Calculated properties

formula	symmetry	system	method	remark	mean atomic volume [Å^3/atom]	experiment
C<sub>2</sub>H<sub>6</sub>Zn	No. 14	-	r²SCAN+D4	-	9.2	-
WRu8	I4/mmm	-	PET-OMat-S (machine-learned potential)	-	14.1	-
LaAlTiO<sub>5</sub>	No. 15	-	MACE-MPA-0 (machine-learned potential)	-	12.8	-
ScTiMn<sub>4</sub>	No. 216	spin arrangement: tetrahedral	PBEsol	-	12.8	-
Y<sub>2</sub>SSe<sub>2</sub>	No. 160	-	SevenNet-l3i5+D3(BJ) (machine-learned potential)	-	26.6	-
MoPt3S8	C2/m	-	rVV10	not the ground state	19.5	-
HfCrRuAl	No. 216	under biaxial strain of +0.8% in the (111) plane	PBEsol	-	15.2	-
C4H3FeO4P	Cc	-	r²SCAN+D3(BJ)	-	13.2	volume 14.06 Å³/atom (123 K, diffraction)